tetragonal PTO
functional: GW (G0W0@PBE)
calculated E_g^dir: 3.794 eV

MoFe2B4 (Immm), (100) in-plane biaxial strain of +0.75%
functional: PBE
distance from iron to the furthest atom in its first coordination sphere: 2.188 Å
perpendicular strain ε_⊥ along the (100) normal: -0.543 %

ordered NbNiGe0.5Si1.5 (Pm)
functional: PBE
volume per atom: 14 A^3/atom

CdAl4O7 (C2/c)
functional: r2SCAN
volume per atom: 12 A^3/atom

ZrVSi2 (Pmmm), in the TiVSi2 lattice
functional: PBEsol
DOS near E_F (about ±0.2 eV): 0.653 states/eV per atom
mean magnitude of the group velocity on the Fermi surface: 4.065 10⁵ m/s

gallium selenide, isolated sheet, uniaxial ΔL/L_0 = +1.5% along the in-plane direction orthogonal to a shortest lattice vector
functional: PBE+D3
CBM depth below vacuum: 4.1 eV

In2CO (R-3m)
functional: LDA
remark: doubtful
DOS near E_F (about ±0.4 eV): 0.184 states/eV per atom

cobalt rhodite (Fd-3m), (001) plane strained biaxially by -2.25%, remaining dimensions unchanged
functional: PBE
calculated E_g: 0.3 eV

GaAlNSb (R3m)
functional: MACE-MPA-0 (machine-learned potential)
remark: doubtful: it relaxed to a cell whose proportions differ from the given one's by over 8%; without LO-TO splitting
top zone-centre optical mode: 500 cm-1

Sn7ZnO8 (Cm), uniaxially strained by +2% along [100]
functional: rev-vdW-DF2
length of lattice vector a: 5.327 Å
b-axis lattice constant: 4.446 Å
c-axis length: 23.44 Å
ρ: 6.159 g/cm^3
average distance from each atom to its closest neighbor: 2.139 Å
distance from tin to the closest atom in its first coordination shell: 2.144 Å

ordered Si0.5Ge0.5 (P3m1)
functional: GFN1-xTB (tight binding)
volume per atom: 23 A^3/atom

LaBiAl2O6 (P42/mcm)
functional: r2SCAN
directionally averaged hole effective mass (harmonic mean): 1.061 m_e

Hf5CrN6 (P4/mmm)
functional: PBE
DOS near E_F (about ±0.4 eV): 0.313 states/eV per atom
spin polarization near E_F: 5.99 %
maximum spin magnetic moment on a single atom: 3.036 μ_B

H2CdSiO4 (Pm)
functional: PBEsol
directionally averaged hole effective mass (harmonic mean): 1.247 m_e

ordered Ge0.25Si0.75 (P-4m2), (001) plane strained biaxially by -4.5%, remaining dimensions unchanged
functional: GFN1-xTB (tight binding)
lowest zone-centre optic mode frequency (negative when imaginary): 67.21 cm-1

AuCuSn2 (Pmma), uniaxially strained by +3% along [010]
functional: PBE
DOS near E_F (about ±0.2 eV): 0.372 states/eV per atom
strain energy: 2.440 meV per atom
uniaxial stress (tension positive): 1.006 GPa

Pt4GeSi3 (Pm)
functional: PET-OMat-S (machine-learned potential)
volume per atom: 16 A^3/atom

Ta2TiNbO8 (Imm2)
functional: PBE
volume per atom: 12 A^3/atom

zinc-blende indium phosphide
functional: PBE
ρ: 4.571 g/cm^3
average distance from each atom to its closest neighbor: 2.581 Å
length of lattice vector a: 5.961 Å
mean bond length between the In site and its 4 nearest neighbours: 2.581 Å
expt.: density = 4.81 g/cm³ (zincblende, 298 K), a = 5.87 Å (300 K)

calcium titanate (Pm-3m), in the PbTiO3 lattice
functional: r2SCAN
calculated E_g: 2.2 eV
expt.: unstrained CaTiO3 (Pnma): band gap = 3.3 eV (powder, diffuse reflectance)

NiFe (Pm-3m)
functional: EAM (force field)
total energy with respect to the P4mm structure: 5.95 meV per atom

Bi2RuTiO6 (R-3)
functional: rSCAN
calculated E_g^dir: 0.894 eV

ordered Ga0.5Al0.5As (Cm), Cm ordered phase
functional: PET-MAD-S 1.6+D3(BJ) (machine-learned potential)
volume per atom: 23 A^3/atom

GeSi2 (P3m1)
functional: PBE
volume per atom: 22 A^3/atom

cubic hafnia (Fm-3m)
functional: PBE
volume per atom: 11 A^3/atom
expt.: volume = 11.15 Å³/atom (diffraction)

strontium nitride bromide (R-3m)
functional: PBE
total (electronic + ionic) dielectric constant: 16

ordered HfSe1.5S0.5, isolated sheet, uniaxially strained by +0.8% along a shortest lattice vector
functional: PBEsol
IP: 5.6 eV

high quartz (silica), (0001) in-plane biaxial strain of -2%
functional: PBEsol
length of lattice vector a: 4.984 Å
c-axis length: 5.697 Å
ρ: 2.442 g/cm^3
average distance from each atom to its closest neighbor: 1.612 Å
distance from oxygen to the closest atom in its first coordination shell: 1.612 Å
distance from oxygen to the furthest atom in its first coordination sphere: 1.612 Å
expt.: unstrained SiO2 (high-quartz, P6222): a = 5.038, c = 5.46 Å; unstrained SiO2 (β-quartz, P6222): density = 2.533 g/cm³

L11 CoPt (R-3m)
functional: PBEsol
net magnetization: 1.1 μB/atom
expt.: CoPt (L1_0, P4/mmm): saturation moment per atom = 0.95 μB (sample only partially ordered, neutron diffraction)

Ni3Sb2PCl (C2), uniaxially strained by -1% along [001]
functional: PBEsol
volume per atom: 16 A^3/atom

gallium telluride, isolated sheet, uniaxial ΔL/L_0 = +3% along the in-plane direction orthogonal to a shortest lattice vector
functional: PBEsol
strain energy: 4.920 meV per atom
2D uniaxial stress σ (positive in tension): 1.607 N/m

ordered In0.75Ga0.25Se0.5S0.5 (P3m1), (0001) in-plane biaxial strain of -2.4%
functional: LDA
calculated E_g^dir: 0.957 eV